DFT results

rhombohedral BaGe2I6 [R-3m, No. 166] by HSE06 -> theoretical direct band gap 2.718 eV
orthorhombic GaVO4 (gallium vanadate) [Cmcm, No. 63] by LC-ωPBE -> theoretical direct band gap 10.37 eV
cubic BiLiRhY [F-43m, No. 216] by HSE06 -> theoretical direct band gap 0.516 eV
Al2SbBi [I-42d] by HSE06 -> theoretical direct band gap 1.181 eV
Ba4As2HBr [R-3m], -1.5% biaxial strain in the (0001) plane by DSH -> theoretical direct band gap 2.533 eV
ZnSe (zinc selenide), uniaxial [111] strain of +3% by HSE06 -> theoretical direct band gap 2.265 eV; vs experiment: unstrained ZnSe (F-43m): band gap 2.58 eV (298 K)
FrAg4Br5 [Immm] by HSE06 -> theoretical direct band gap 2.028 eV, hole effective mass mh* harmonically averaged over directions 0.647 m_0
monoclinic LuO4Y [Cm, No. 8] by r2SCAN0 -> theoretical direct band gap 7.089 eV
trigonal As2O3 (arsenic(III) oxide) [P31c, No. 159] by BLYP -> theoretical direct band gap 2.890 eV; vs experiment: As2O3 (monoclinic, P21/c): band gap 4.0 eV
tetragonal As2Ga3P [I-4m2, No. 119], +1.2% (001) biaxial strain by PBEsol -> theoretical direct band gap 0.681 eV
tetragonal Al5AsP4 [I-4, No. 82] by HSE06 -> theoretical direct band gap 2.673 eV
K2HgSnSe4 [I-42m] by r2SCAN+SOC -> theoretical direct band gap 1.891 eV
C2H3AgClN [P21/m], at 6 GPa by GW (G₀W₀@r2SCAN) -> theoretical direct band gap 4.938 eV
CaSO4 [I41/amd] by mBJ -> theoretical direct band gap 8.223 eV
CsNaOsO4 [I-4] by optPBE-vdW -> theoretical direct band gap 1.161 eV
MgAl2Se4 [I-42m], -1.5% biaxial strain in the (001) plane by DD-r2SCANH -> theoretical direct band gap 3.969 eV
V2S5 [P21/m] by HSE06+D3(BJ) -> theoretical direct band gap 0.384 eV, hole effective mass mh* harmonically averaged over directions 0.277 m_0
wurtzite beryllium selenide, +1.5% (11-20) biaxial strain by HSE06 -> theoretical direct band gap 4.897 eV; vs experiment: unstrained BeSe (zincblende, F-43m): smallest direct gap 5.5 eV (direct gap at zone centre)
In2Al2SbAs3 [P-4m2] by DD-r2SCANH -> theoretical direct band gap 1.222 eV
tetragonal H2NNa [P-421m, No. 113], -1.5% (001) biaxial strain by DD-RSH-CAM -> theoretical direct band gap 6.159 eV
3R-ZIS, +1.5% biaxial (0001) strain at constant perpendicular cell length by r2SCAN+D3(BJ)-ATM -> theoretical direct band gap 0.509 eV; vs experiment: unstrained ZnIn2S4 (R3m): band gap 2.86 eV (single crystal, optical absorption at room temperature)
rhombohedral CdMg4Se5 [R3m, No. 160] by HSE06 -> theoretical direct band gap 2.659 eV
monoclinic H2Rb2Se [C2/c, No. 15] by PBEsol -> theoretical direct band gap 3.240 eV
AgCuGa2O4 [P-6m2], -2.4% biaxial strain in the (0001) plane by r2SCANh -> theoretical direct band gap 2.630 eV
tetragonal MoO6W [P4/n, No. 85] by HSE06 -> theoretical direct band gap 1.667 eV
orthorhombic cesium lead bromide, uniaxial [100] strain of -1.2% by HSE06 -> theoretical direct band gap 3.841 eV
triclinic CsS3Si [P-1, No. 2], with the lattice vectors of CsSiSe3 by BLYP -> theoretical direct band gap 2.517 eV
cubic Ba2GaO6V [Fm-3m, No. 225], with the lattice vectors of Ba2GaTaO6 by PBEsol -> theoretical direct band gap 1.476 eV
tetragonal LiS2Y [I41/amd, No. 141] by B1WC -> theoretical direct band gap 2.913 eV
orthorhombic Mg3O4Zn [Cmmm, No. 65], under 8 GPa by LDA -> theoretical direct band gap 3.783 eV
CaCu2SiSe4 [I-42m] by HSE06 -> theoretical direct band gap 2.455 eV
CsBa2TaO5 [Immm] by LDA -> theoretical direct band gap 3.186 eV